Al2AsGa2P2Sb (space group Cmm2) | PET-OMAD-S (machine-learned potential) | average volume per atom: 22.9 Å^3/atom
ruthenium copper platinum oxide Ru2CuPtO8 (space group Immm), -1.5% biaxial strain in the (100) plane | PBEsol | electronic density of states near the Fermi level (within about 0.4 eV): 0.618 states/eV per atom | total energy per atom referenced to zero strain: 4.575 meV/atom | mean biaxial stress (tension positive): -4.917 GPa
CSi6Sn (space group P-42m), +1.2% biaxial strain in the (001) plane | MS2 | total energy per atom referenced to zero strain: 3.121 meV/atom | mean biaxial stress (tension positive): 2.264 GPa
Zr2TiNiSi4 (space group Pm) | r2SCAN | ΔH_f: -0.63 eV/atom
intermetallic Zr3Mo (space group Cmmm) | PBEsol | electronic density of states near the Fermi level (within about 0.2 eV): 1.229 states/eV per atom
MgCd3SeTe3 (space group Pmm2), -1% uniaxial strain along [010] | PBEsol | softest optical mode frequency at q = 0 (negative if unstable): 31.15 cm^-1
Al5As2Sb3 (space group R3m) | r2SCAN-L | average volume per atom: 26.7 Å^3/atom
cesium cobalt phosphide CsCo2P2 (space group I4/mmm) | GAM | K_0: 52 GPa
GaAlSe2 (space group P-6m2) | r2SCAN+D3(BJ) (remark: without LO-TO splitting) | maximum zone-center phonon frequency (no LO-TO splitting): 464 cm^-1
NaHClBr (space group Cm), +1.5% biaxial strain in the (100) plane | r2SCAN | softest optical mode frequency at q = 0 (negative if unstable): 70.81 cm^-1 | ⟨ε_∞⟩: 2.449 | mean long-wavelength refractive index: 1.565
tetragonal PtS, -1.6% biaxial strain in the (110) plane | PBEsol (remark: without LO-TO splitting) | maximum zone-center phonon frequency (no LO-TO splitting): 486 cm^-1
ScAlO3 (space group Pmc21) | PBEsol | softest optical mode frequency at q = 0 (negative if unstable): 124.7 cm^-1 | ⟨ε_∞⟩: 4.329 | lattice thermal conductivity at 300 K, averaged over x, y and z: 4.740 W m⁻¹ K⁻¹ | orientation-averaged phonon thermal conductivity at 300 K for isotopically pure material: 4.742 W m⁻¹ K⁻¹ | mean long-wavelength refractive index: 2.081
molybdenum arsenide MoAs2 (space group C2/m), -0.8% biaxial strain in the (001) plane | r2SCAN | average volume per atom: 16.8 Å^3/atom [expt.: unstrained MoAs2 (C2): volume = 16.77 Å³/atom (diffraction)]
PtS3SeZr (space group Cm) | optB86b-vdW (remark: doubtful: the gap is so narrow that the bands may be inverted) | directionally averaged hole effective mass (harmonic mean): 0.469 m0
intermetallic BaCuInSn2 (space group Imm2) | GAM | ΔH_f: -0.15 eV/atom
AgBC4NP3 (space group R3m) | r2SCAN | average volume per atom: 24.8 Å^3/atom
intermetallic Al3Ni2 (space group Cmmm) | HSE06 | computed bandgap: 0.00 eV
K2AgSbO4 (space group I-4), +2% biaxial strain in the (001) plane | vdW-DF3-opt2 | average volume per atom: 18.5 Å^3/atom
In4GaN5 (space group Imm2) | PBEsol | softest optical mode frequency at q = 0 (negative if unstable): 75.88 cm^-1 | lattice thermal conductivity at 300 K, averaged over x, y and z: 54.14 W m⁻¹ K⁻¹ | orientation-averaged phonon thermal conductivity at 300 K for isotopically pure material: 55.04 W m⁻¹ K⁻¹ [expt.: In0.80Ga0.20N (alloy, P63mc): thermal conductivity = 5.1 W/(m K) (film, 302 nm, 295 K, time-domain thermoreflectance)]
lithium yttrium lutetium sulfide Li2YLuS4 (space group I-4m2) | PBEsol | longitudinal wave speed c_L in a polycrystal: 5.138 km s⁻¹ | polycrystalline transverse sound velocity: 3.058 km s⁻¹ | Θ_D (elastic): 375.7 K
MgO4S (space group F-43m) | HSE06 | computed bandgap: 7.11 eV
CrMn2Ni (space group Fm-3m), +1.2% biaxial strain in the (001) plane | PBEsol+SOC (remark: doubtful) | electronic density of states near the Fermi level (within about 0.2 eV): 1.102 states/eV per atom | maximum site-projected spin moment: 2.447 μB | maximum absolute site-resolved orbital moment m_orb: 0.042 μB
TaMoGe2Si2 (space group C2/m) | HSE06 | electronic density of states near the Fermi level (within about 0.2 eV): 0.224 states/eV per atom
magnesium mercury oxide MgHgO2 (space group P63/mmc) | r2SCAN | average electron effective mass: 0.47 m0
Sb2S2Te (space group C2/m) | TM (remark: doubtful) | directionally averaged hole effective mass (harmonic mean): 0.664 m0
NbW2C (space group Cmcm) | r2SCAN+SOC | ΔH_f: 0.06 eV/atom
KBrF2 (space group P63/mmc) | PBEsol (remark: without LO-TO splitting) | maximum zone-center phonon frequency (no LO-TO splitting): 511 cm^-1
Si4C3Ge (space group Pmm2), at 6 GPa | HSE06 (remark: doubtful: the cell isn't fully relaxed) | computed bandgap: 0.00 eV
Lu3CuO6 (space group P-1) | HSE12 | computed smallest direct gap: 3.037 eV
CNNbTi (space group Pmm2) | MACE-MPA-0 (machine-learned potential) | average volume per atom: 10.9 Å^3/atom
La2PSe (space group P4/mmm) | r2SCAN+D3(BJ) | computed bandgap: 0.00 eV
Al2TeSe4 (space group I4/m) | r2SCAN | computed smallest direct gap: 2.086 eV